Calculated properties

alpha-HgS was studied in LDA, where its cell volume per atom equals 21.8 Å3/atom. Experiment gives HgS (P3221) a volume of 23.55 Å³/atom (diffraction). Within PBEsol, LuVIn (Fmm2) (+0.75% (010) biaxial strain) is found to have a cell volume per atom of 20.8 Å3/atom. Within PBEsol, FeAl2B6 (C2/m) is found to have a cell volume per atom of 8.1 Å3/atom. CoNiSi4 (C2/m) (-4.5% (010) biaxial strain) was studied in PBE, where its cell volume per atom equals 12.3 Å3/atom. ordered W0.5Mo0.5 (Cmme) (+1% (100) biaxial strain) was studied in PBEsol, where its cell volume per atom equals 15.7 Å3/atom. Within PBE, BaSrCoNiO5 (Pmmm) (-3% (100) biaxial strain) is found to have a cell volume per atom of 12.7 Å3/atom. Within SevenNet-0 (machine-learned potential), Nb2WCN2 (P3m1) (+0.8% uniaxial strain along [0001]) is found to have a cell volume per atom of 11.2 Å3/atom. Cd2Zn3S4Se (R3m) (-2.4% (0001) biaxial strain) was studied in PBEsol, where its cell volume per atom equals 21.3 Å3/atom. CuPt-ordered In0.5Ga0.5Sb (R3m) (-1.6% (0001) biaxial strain) was studied in PET-MAD-S 1.6 (machine-learned potential), where its cell volume per atom equals 31.3 Å3/atom. Within AM05, Hg2PbP2 (P-4m2) is found to have a cell volume per atom of 22.6 Å3/atom. cinnabar-type HgO (P3_121) was studied in r2SCAN+D3(BJ), where its cell volume per atom equals 16.2 Å3/atom. Experiment gives HgO (Imm2) a volume of 16.13 Å³/atom (diffraction). Mo2CoNiSi2 (R-3m) (-0.75% uniaxial strain along [11-20]) was studied in PBEsol, where its cell volume per atom equals 14.2 Å3/atom. Within PBEsol, Li2TaNbO6 (C2) (uniaxial strain ε = +0.5% along [001]) is found to have a cell volume per atom of 12.0 Å3/atom. Within PBEsol, GeWO5 (I4mm) (pressurized to 6 GPa) is found to have a cell volume per atom of 15.4 Å3/atom. Within PBEsol, BiFeO3 (P4mm) (remark: not the ground state) is found to have a cell volume per atom of 13.1 Å3/atom. When BiFeO3 (R3c) is measured, the volume is 12.46 Å³/atom (298 K, diffraction). Ca2MgPdZn (Imm2) was studied in PET-OMat-S (machine-learned potential), where its cell volume per atom equals 24.3 Å3/atom. Ge2Si (I-4m2) (+1% biaxial strain in the (110) plane) was studied in LDA, where its cell volume per atom equals 21.8 Å3/atom. BiNbSe4 (P-6m2) (-2.4% (0001) biaxial strain) was studied in PBE+D3(BJ), where its cell volume per atom equals 23.3 Å3/atom. Within PBE, Mg3P2 (P-3m1) is found to have a cell volume per atom of 20.0 Å3/atom. Experimentally, Mg3P2 (Pn-3m) has a volume of 20.75 Å³/atom (diffraction). Within SevenNet-l3i5 (machine-learned potential), SrRuO3 (Imma) is found to have a cell volume per atom of 12.6 Å3/atom. Experimentally, SrRuO3 (Pnma) has a volume of 12.08 Å³/atom (diffraction). Within PBEsol, LiIn (Fd-3m) is found to have a cell volume per atom of 19.3 Å3/atom. Measurements on LiIn (Fd-3m) find a volume of 19.53 Å³/atom (diffraction). Within PBE, ZnSnN2 (F-43m) is found to have a cell volume per atom of 14.1 Å3/atom. Within MACE-MPA-0 (machine-learned potential), Cd2Sn3O8 (C2/m) is found to have a cell volume per atom of 14.2 Å3/atom. Within PBEsol, Cr3Ge (Pm-3m) (-1.5% (111) biaxial strain) is found to have a cell volume per atom of 11.7 Å3/atom. Within PBEsol, AgMgHBr2 (Pmmm) is found to have a cell volume per atom of 19.5 Å3/atom. B2 CoAl (Pm-3m) (pressurized to 12 GPa) was studied in PBE, where its cell volume per atom equals 11.0 Å3/atom. Within PBE, orthorhombic tridymite (SiO2) (C222_1) (-1% (001) biaxial strain) is found to have a cell volume per atom of 15.4 Å3/atom. As measured, unstrained SiO2 (C2221) has a volume of 15.08 Å³/atom (diffraction). Within LDA, WMoSe4 (P-6m2) is found to have a cell volume per atom of 19.4 Å3/atom. brookite TiO2 (uniaxial strain ε = -1.5% along [010]) was studied in GFN1-xTB (tight binding), where its cell volume per atom equals 9.5 Å3/atom. Experiment gives unstrained TiO2 (Pbca) a volume of 10.72 Å³/atom (diffraction). ordered NiGe0.25Si0.75 (R3) was studied in PBE, where its cell volume per atom equals 12.0 Å3/atom. Within PBEsol, CSi7 (Cm) is found to have a cell volume per atom of 17.2 Å3/atom. Within Tersoff (force field), ordered Ge0.375Si0.625 (Cm) is found to have a cell volume per atom of 21.0 Å3/atom.